{"formula": "CsCl-type YSb", "sg": "Pm3̄m", "xc": "HSEsol", "average DOS within approximately ±0.2 eV of the Fermi level [states/eV per atom]": 0.511}
{"formula": "AlMn₂B₂ MAB phase", "sg": "Cmmm", "xc": "PBEsol+SOC", "average DOS within approximately ±0.2 eV of the Fermi level [states/eV per atom]": 0.541, "highest spin magnetic moment among all atomic sites [μB]": 0.368, "magnitude of the largest atomic orbital magnetic moment [μB]": 0.002, "experimental value": "ordered moment = 0.71 μB (for Mn, 1.6 K, neutron powder diffraction)"}
{"formula": "AlSc₃O", "sg": "Pm3̄m", "xc": "AM05", "average DOS within approximately ±0.2 eV of the Fermi level [states/eV per atom]": 0.637}
{"formula": "ZnRhBa₂Se₆", "sg": "Fm3̄m", "xc": "BLYP", "remark": "doubtful", "average DOS within approximately ±0.2 eV of the Fermi level [states/eV per atom]": 1.131}
{"formula": "Pd₃Au", "sg": "Cmmm", "xc": "WC", "average DOS within approximately ±0.2 eV of the Fermi level [states/eV per atom]": 1.486, "mean Fermi velocity ⟨vF⟩ [10⁵ m/s]": 2.762}
{"formula": "InBa₅", "sg": "P4/mmm", "xc": "PBEsol", "average DOS within approximately ±0.2 eV of the Fermi level [states/eV per atom]": 1.497}
{"formula": "Al₄SnRhSc", "sg": "P4/mmm", "xc": "PBEsol", "average DOS within approximately ±0.2 eV of the Fermi level [states/eV per atom]": 0.340, "modulus of rigidity (Hill average) [GPa]": 49.50, "aggregate Young's modulus Y (VRH) [GPa]": 128.1, "c11 [GPa]": 194.2, "c12 [GPa]": 51.83, "c13 [GPa]": 62.09}
{"formula": "Ag₂PtMn", "sg": "P4/mmm", "case": "at 2.5 GPa", "xc": "optB88-vdW", "average DOS within approximately ±0.2 eV of the Fermi level [states/eV per atom]": 0.480, "mean Fermi velocity ⟨vF⟩ [10⁵ m/s]": 4.266, "spin polarization P close to the Fermi level [%]": -52.45, "highest spin magnetic moment among all atomic sites [μB]": 4.030}
{"formula": "B2 YMg", "sg": "Pm3̄m", "xc": "WC", "average DOS within approximately ±0.2 eV of the Fermi level [states/eV per atom]": 1.308, "mean Fermi velocity ⟨vF⟩ [10⁵ m/s]": 2.823}
{"formula": "AuW₂", "sg": "C2/m", "xc": "HSE06", "average DOS within approximately ±0.2 eV of the Fermi level [states/eV per atom]": 0.530}
{"formula": "AuAgCe₂Si₂", "sg": "P3m1", "case": "uniaxial strain ∥ [11̄00]: -4.5%", "xc": "PBEsol", "remark": "doubtful: the average over energy may be far from the value at the Fermi level itself, and can even change the other way", "average DOS within approximately ±0.2 eV of the Fermi level [states/eV per atom]": 2.753}
{"formula": "Al₂Cu", "sg": "I4/mmm", "xc": "HSE06", "average DOS within approximately ±0.2 eV of the Fermi level [states/eV per atom]": 0.303, "mean Fermi velocity ⟨vF⟩ [10⁵ m/s]": 13.22, "modulus of rigidity (Hill average) [GPa]": 18.64, "aggregate Young's modulus Y (VRH) [GPa]": 52.62, "Poisson's ratio (Hill)": 0.412, "experimental value": "Al2Cu (I4/mcm): shear modulus = 41.4 GPa (4.2 K, ultrasonic pulse-echo), Young's modulus = 110 GPa, Poisson's ratio = 0.34 (4.2 K, ultrasonic pulse-echo)"}
{"formula": "Al₄AgMgBa₂", "sg": "C2/m", "case": "uniaxial strain ∥ [010]: -1.6%", "xc": "HSE06", "average DOS within approximately ±0.2 eV of the Fermi level [states/eV per atom]": 0.478, "elastic strain energy [meV/atom]": 1.675, "uniaxial stress (tension positive) [GPa]": -1.022}
{"formula": "Sn₂InCuO₆", "sg": "R3", "case": "uniaxial strain ∥ [0001]: -3%", "xc": "r2SCAN", "average DOS within approximately ±0.2 eV of the Fermi level [states/eV per atom]": 0.758, "elastic strain energy [meV/atom]": 4.609, "uniaxial stress (tension positive) [GPa]": -3.628}
{"formula": "Zr₂HfSe₃Te₃", "sg": "P3m1", "xc": "TM", "average DOS within approximately ±0.2 eV of the Fermi level [states/eV per atom]": 0.218}
{"formula": "CaNiN", "sg": "P4/mmm", "xc": "revTPSS", "average DOS within approximately ±0.2 eV of the Fermi level [states/eV per atom]": 0.496, "mean Fermi velocity ⟨vF⟩ [10⁵ m/s]": 4.589}
{"formula": "Ga₅CoU", "sg": "P4/mmm", "xc": "LDA", "average DOS within approximately ±0.2 eV of the Fermi level [states/eV per atom]": 0.621}
{"formula": "NbSi₄C₅", "sg": "R3m", "xc": "PBEsol", "average DOS within approximately ±0.2 eV of the Fermi level [states/eV per atom]": 0.364}
{"formula": "PtFe₃", "sg": "P2/m", "case": "at the lattice parameters of Fe₃Ni", "xc": "rev-vdW-DF2", "average DOS within approximately ±0.2 eV of the Fermi level [states/eV per atom]": 1.044, "mean Fermi velocity ⟨vF⟩ [10⁵ m/s]": 3.100, "spin polarization P close to the Fermi level [%]": -11.10, "highest spin magnetic moment among all atomic sites [μB]": 2.416, "experimental value": "unstrained PtFe3 (Pm-3m): ordered moment = 2.7 μB (for Fe)"}
{"formula": "Mn2N", "sg": "P42/mnm", "xc": "r2SCAN", "average DOS within approximately ±0.2 eV of the Fermi level [states/eV per atom]": 0.579, "spin polarization P close to the Fermi level [%]": 21.26, "highest spin magnetic moment among all atomic sites [μB]": 2.985, "experimental value": "Mn2N (orthorhombic, Pbcn): ordered moment = 1.6 μB (for Mn, 120 K)"}
{"formula": "A15 Mo3Si", "sg": "Pm-3n", "case": "-3% uniaxial strain along [001]", "xc": "M11-L", "remark": "doubtful", "average DOS within approximately ±0.2 eV of the Fermi level [states/eV per atom]": 0.438}
{"formula": "ordered Tl₂Se₂.₅Te₀.₅", "sg": "I4/m", "xc": "HSE06", "average DOS within approximately ±0.2 eV of the Fermi level [states/eV per atom]": 0.371}
{"formula": "Sc₄AsS₄", "sg": "C2/m", "xc": "rVV10", "average DOS within approximately ±0.2 eV of the Fermi level [states/eV per atom]": 0.274}
{"formula": "ZnEuSbF", "sg": "P4/nmm", "xc": "PBEsol", "average DOS within approximately ±0.2 eV of the Fermi level [states/eV per atom]": 2.166, "spin polarization P close to the Fermi level [%]": 98.73, "highest spin magnetic moment among all atomic sites [μB]": 6.614}